First-principles data

Crystal; Symmetry; Case; observed; Method; Calculated band gap [eV]
Zr2N2O; P21/m; +3% biaxial strain in the (001) plane, other dimensions held; -; GGA-PBEsol; 1.13
bct carbon; I4/mmm; -; C (diamond II, Fd-3m): band gap 5.47 eV; HSEsol; 3.38
ordered Ba0.5Ca0.5Mg2P2; P2/m; at the lattice parameters of BaCaMg4As4; -; GGA-PBE; 1.28
WPtSe4; -; sheet; -; HSE03; 0.00
SnMgO2; P4mm; -; -; HSE06@PBE; 2.23
Ti2Ni2InP; R3m; -; -; HSEsol; 0.35
ordered Ge0.75Si0.25; P-6m2; -1% strain applied along the [0001] axis; -; HSE; 0.78
ordered GeS0.25Se0.5Te0.25; Pm; +2.25% biaxial strain parallel to (001); -; HSE; 1.27
Pb2SSe; -; sheet, +4% uniaxial strain along a shortest lattice vector, other dimensions held; -; GGA-PBEsol; 1.11
ZrSn2S6; C2/m; -; -; GW (G₀W₀@PBE); 1.52
ordered Sn0.5Ge0.5O; P4/nmm; +1.5% biaxial strain in (001), no Poisson relaxation; -; HSE06@PBE; 1.96
NbZrN2; P-6m2; -; -; DFT-LDA; 0.00
Nb2CoCu; P4/mmm; -; -; r²SCAN; 0.00
Pb3Zr2O7; I4/mmm; -; -; HSE03; 2.87
bismuth tellurium chloride; P6_3mc; -; band gap 0.77 eV (an absorption edge that doping may raise slightly, at 5 K, by infrared transmission, on thin flakes); GW (G₀W₀@PBE); 1.83
ordered Ga0.8Al0.2P0.2As0.8; Cm; +2.25% biaxial strain parallel to (001); -; HSE06@PBE; 1.38
ordered Sn0.25Ge0.75O2; Cmmm; +2.4% axial strain along [010] at fixed cross-section; -; HSE06@PBE; 2.77
HfZrSnO6; P3m1; under 7.5 GPa; -; HSE06@PBE; 4.21
Ti3Co3Ge2Si; P-6; strained +1.5% in shear between [11-20] and [1-100]; -; r²SCAN+rVV10; 0.00
HfSTe; -; two-dimensional structure; -; GGA-PBE; 0.15
In2GeSiO7; Cm; strained +3% in shear between [100] and [010]; -; HSE06@PBE; 4.24
CdI2-type hafnium(IV) selenide; -; -; band gap 1.13 eV (1T octahedral layered); HSE06@PBE; 1.01
ordered Zr0.5Ti0.5Si2; Amm2; +1% strain applied along the [010] axis; -; GGA-PBEsol; 0.00
m-zirconium oxide; -; -; band gap 5.5 eV; DFT-LDA; 3.46
TaVN2; P-6m2; -; -; r²SCAN; 0.00
ordered Mg0.2Cd0.2Zn0.6Te; R3m; -; -; RPBE; 1.38
SnCdSSe; Pm; -1.5% biaxial strain parallel to (001); -; rev-vdW-DF2; 0.00
VAl5; R-3c; -; -; GGA-PBEsol; 0.00
CdZnSSe; P-6m2; on the lattice of GeZnSSe; Cd0.5Zn0.5S0.5Se0.5 (wurtzite, P63mc): band gap 2.45 eV (film, 300 K, optical transmission); HSE03; 1.46
ordered Hf0.5Zr0.5SSe; -; two-dimensional structure, biaxially strained in plane by +2%; -; HSE06@PBE; 1.70
ordered Hf0.25Zr0.75O2; P-4m2; +3.6% axial strain along [001] at fixed cross-section; -; HSE06@PBE; 6.23
Mg6S4TeSe; R3; -; -; GGA-PBEsol; 2.57